W3V2C (No. 213) by PBE → atomic volume 14 Å3/atom
InSc6YN8 (No. 12) by PBEsol → atomic volume 12 Å3/atom
Bi2RuAlO6 (P4/mmm), at 8 GPa by PBE → atomic volume 11 Å3/atom
grattarolaite (Fe3PO7) (No. 160) by r²SCAN (remark: not the ground state) → atomic volume 12 Å3/atom; vs measured: volume = 11.54 Å³/atom (diffraction)
cubic strontium fluoride by r²SCAN → atomic volume 16 Å3/atom; vs measured: volume = 15.54 Å³/atom (diffraction)
BaSeO4 (F-43m), at 10 GPa by PBEsol → atomic volume 16 Å3/atom; vs measured: BaSeO4 (Pnma) at ambient pressure: volume = 15.65 Å³/atom (diffraction)
GaB7N4P4 (Pmm2) by PET-OMAD-S+D3(BJ) (machine-learned potential) → atomic volume 12 Å3/atom
yttrium niobate (YNbO4) (No. 13) by WC → atomic volume 12 Å3/atom; vs measured: YNbO4 (C2/c): volume = 12.36 Å³/atom (diffraction)
ordered Na0.5Li0.5NbO3 (No. 146) by AM05 → atomic volume 11 Å3/atom
antimony(III) oxide (Sb2O3) (No. 43) by PET-OMat-S (machine-learned potential) → atomic volume 26 Å3/atom; vs measured: Sb2O3 (Fd-3m): volume = 17.34 Å³/atom (diffraction)
BiMg2Sb3O12 (No. 35) by r²SCAN → atomic volume 12 Å3/atom
magnesite (magnesium carbonate) (No. 167) by MACE-MPA-0 (machine-learned potential) → atomic volume 10 Å3/atom; vs measured: volume = 9.31 Å³/atom (diffraction)
cubic K2SnBr6 (Fm-3m), +0.75% biaxial strain in the (001) plane by PBEsol → atomic volume 33 Å3/atom
In2NSb (No. 115) by PBE+D3(BJ) → atomic volume 24 Å3/atom
ordered In0.2Ga0.6Al0.2As (No. 160) by PBE → atomic volume 25 Å3/atom
AlGaO3 (No. 160) by PBE+D4 → atomic volume 10 Å3/atom
In4AlP2Sb3 (R3m), +2.25% biaxial strain in the (0001) plane by MACE-MPA-0 (machine-learned potential) → atomic volume 32 Å3/atom
ordered W0.875Mo0.125 (No. 115) by PET-OMat-S (machine-learned potential) → atomic volume 16 Å3/atom
ordered Sn0.75Si0.25 (No. 156) by PET-MAD-S 1.6 (machine-learned potential) → atomic volume 31 Å3/atom
Fe2PtNi9 (P4/mmm) by PET-OMat-S (machine-learned potential) → atomic volume 11 Å3/atom
NiHI (No. 194) by PET-OMAD-S (machine-learned potential) → atomic volume 17 Å3/atom
cubic aluminum antimonide, -1.5% biaxial strain in the (001) plane by SevenNet-0 (machine-learned potential) → atomic volume 30 Å3/atom; vs measured: unstrained AlSb (F-43m): volume = 28.86 Å³/atom (diffraction)
ordered NaBr0.25Cl0.75 (No. 221) by PET-MAD-S 1.6 (machine-learned potential) → atomic volume 23 Å3/atom
BaSrTi2O6 (P4/mmm), -2% biaxial strain in the (110) plane by rigid-ion Morse (force field) → atomic volume 12 Å3/atom
ordered Ge0.2Si0.8C (No. 160), at 6 GPa by rev-vdW-DF2 → atomic volume 10 Å3/atom
2H-CuGaO2 (P63/mmc), +3% biaxial strain in the (0001) plane by PBE → atomic volume 12 Å3/atom; vs measured: unstrained CuGaO2 (R-3m): volume = 11.32 Å³/atom (diffraction)
InSc2YN4 (No. 119), -1% biaxial strain in the (001) plane by MACE-MPA-0+D3(BJ) (machine-learned potential) → atomic volume 12 Å3/atom
Rh3Ir3HfAs4 (No. 38), +1% biaxial strain in the (100) plane by rev-vdW-DF2 → atomic volume 16 Å3/atom
Cd2Zr (No. 194) by PBEsol → atomic volume 21 Å3/atom
2H-tungsten diselenide, -0.75% biaxial strain in the (0001) plane by PET-MAD-S 1.6+D3(BJ) (machine-learned potential) → atomic volume 21 Å3/atom; vs measured: unstrained WSe2 (P63/mmc): volume = 20.15 Å³/atom (diffraction)
NiCu7 (Fm-3m) by PBEsol → atomic volume 11 Å3/atom
ordered SrHf0.5Zr0.5O3 (No. 225) by r²SCAN → atomic volume 14 Å3/atom